First-principles data

Rb<sub>2</sub>Sr<sub>2</sub>Ir<sub>2</sub>O<sub>9</sub> (#164) by DFT (r2SCAN) → maximum local moment m<sub>max</sub> 0.95 μ_B, saturation magnetization 0.00 T, energy advantage of parallel spin alignment over the best alternative arrangement -144 meV per magnetic atom
GeV5O12 (Cmmm) by DFT (r2SCAN) → maximum local moment m<sub>max</sub> 0.90 μ_B, saturation magnetization 0.33 T, abs((N_↑ − N_↓)/(N_↑ + N_↓)) at E<sub>F</sub> 100 %, energy advantage of parallel spin alignment over the best alternative arrangement 25 meV per magnetic atom
SrMn<sub>2</sub>As<sub>2</sub> (#164) by r2SCAN+rVV10 → maximum local moment m<sub>max</sub> 4.05 μ_B, saturation magnetization 0.00 T, energy advantage of parallel spin alignment over the best alternative arrangement -317 meV per magnetic atom [experiment: ordered moment = 3.6 μB (trigonal CaAl2Si2-type, for Mn, neutron diffraction)]
MoMnCo4Ga2 (P4/mmm) by DFT (r2SCAN) → maximum local moment m<sub>max</sub> 3.49 μ_B, saturation magnetization 0.00 T, abs((N_↑ − N_↓)/(N_↑ + N_↓)) at E<sub>F</sub> 0.0 %, energy advantage of parallel spin alignment over the best alternative arrangement -15.3 meV per magnetic atom
MnGeTe<sub>3</sub> (#9) by r2SCAN+rVV10 → maximum local moment m<sub>max</sub> 4.25 μ_B, saturation magnetization 0.00 T, energy advantage of parallel spin alignment over the best alternative arrangement -50 meV per magnetic atom
CoTeO4 (P21/c) by r2SCAN+U+rVV10 → maximum local moment m<sub>max</sub> 2.61 μ_B, saturation magnetization 0.00 T, energy advantage of parallel spin alignment over the best alternative arrangement -13 meV per magnetic atom
EuBe<sub>3</sub>O<sub>4</sub> (#190) by DFT (PBE) → maximum local moment m<sub>max</sub> 6.72 μ_B, saturation magnetization 0.99 T, energy advantage of parallel spin alignment over the best alternative arrangement 2 meV per magnetic atom
Co<sub>7</sub>H (#148) by DFT (r2SCAN) → maximum local moment m<sub>max</sub> 1.99 μ_B, saturation magnetization 1.91 T, abs((N_↑ − N_↓)/(N_↑ + N_↓)) at E<sub>F</sub> 60 %, energy advantage of parallel spin alignment over the best alternative arrangement 142 meV per magnetic atom
Cs<sub>2</sub>CrO<sub>2</sub> (#63) by DFT (r2SCAN) → maximum local moment m<sub>max</sub> 2.77 μ_B, saturation magnetization 0.00 T, energy advantage of parallel spin alignment over the best alternative arrangement -14 meV per magnetic atom
Na<sub>3</sub>AlCr<sub>2</sub>O<sub>6</sub> (#8) by DFT (PBE) → maximum local moment m<sub>max</sub> 2.35 μ_B, saturation magnetization 0.00 T, energy advantage of parallel spin alignment over the best alternative arrangement -73 meV per magnetic atom
SrBeCm<sub>2</sub>O<sub>5</sub> (#5) by DFT (r2SCAN) → maximum local moment m<sub>max</sub> 6.48 μ_B, saturation magnetization 0.00 T, energy advantage of parallel spin alignment over the best alternative arrangement -18 meV per magnetic atom
Cr<sub>2</sub>CCl<sub>2</sub> (#164) by r2SCAN+U → maximum local moment m<sub>max</sub> 2.59 μ_B, saturation magnetization 0.00 T
VOF<sub>2</sub> (vanadium(IV) oxyfluoride) (#33) by r2SCAN+U → maximum local moment m<sub>max</sub> 0.74 μ_B, saturation magnetization 0.00 T, energy advantage of parallel spin alignment over the best alternative arrangement -6 meV per magnetic atom
Ba2Fe2O5 (Pmna) by r2SCAN+rVV10 → maximum local moment m<sub>max</sub> 3.51 μ_B, saturation magnetization 0.00 T, energy advantage of parallel spin alignment over the best alternative arrangement -363 meV per magnetic atom [experiment: BaFeO2.5 (monoclinic vacancy-ordered perovskite, P21/c): ordered moment = 3.8 μB (for Fe, 300 K, neutron powder diffraction)]
FeReO5 (C2/c) by r2SCAN+U → maximum local moment m<sub>max</sub> 3.69 μ_B, saturation magnetization 0.00 T, energy advantage of parallel spin alignment over the best alternative arrangement -217 meV per magnetic atom
D019 Fe3Sn (P63/mmc) by DFT (PBE) → maximum local moment m<sub>max</sub> 2.35 μ_B, saturation magnetization 1.45 T, abs((N_↑ − N_↓)/(N_↑ + N_↓)) at E<sub>F</sub> 0.0 %, energy advantage of parallel spin alignment over the best alternative arrangement 44 meV per magnetic atom [experiment: ordered moment = 2.27 μB (D0_19, for Fe, 77 K), saturation magnetisation = 1.48 T (300 K)]
MnVO<sub>3</sub> (#148) by r2SCAN+rVV10 → maximum local moment m<sub>max</sub> 3.88 μ_B, saturation magnetization 0.00 T
Li<sub>2</sub>V<sub>3</sub>O<sub>5</sub> (#12) by r2SCAN+U → maximum local moment m<sub>max</sub> 1.77 μ_B, saturation magnetization 0.00 T, energy advantage of parallel spin alignment over the best alternative arrangement -106 meV per magnetic atom
KNaMnI<sub>4</sub> (#82) by DFT (r2SCAN) → maximum local moment m<sub>max</sub> 4.45 μ_B, saturation magnetization 0.16 T, energy advantage of parallel spin alignment over the best alternative arrangement 0.0 meV per magnetic atom
MnFe2TcO6 (Pc) by r2SCAN+U → maximum local moment m<sub>max</sub> 3.99 μ_B, saturation magnetization 0.00 T
CrRh2VO6 (R3) by DFT (r2SCAN) → maximum local moment m<sub>max</sub> 2.40 μ_B, saturation magnetization 0.57 T, energy advantage of parallel spin alignment over the best alternative arrangement 6 meV per magnetic atom
KCuMnS2 (Cccm) by DFT (r2SCAN) → maximum local moment m<sub>max</sub> 3.87 μ_B, saturation magnetization 0.00 T, energy advantage of parallel spin alignment over the best alternative arrangement -316 meV per magnetic atom
Hf<sub>2</sub>Fe<sub>3</sub>Co<sub>3</sub>Si<sub>4</sub> (#191) by DFT (r2SCAN) → maximum local moment m<sub>max</sub> 2.17 μ_B, saturation magnetization 0.37 T, abs((N_↑ − N_↓)/(N_↑ + N_↓)) at E<sub>F</sub> 7 %, energy advantage of parallel spin alignment over the best alternative arrangement 32 meV per magnetic atom
Cs2FeCrS4 (C2/m) by r2SCAN+rVV10 → maximum local moment m<sub>max</sub> 3.19 μ_B, saturation magnetization 0.00 T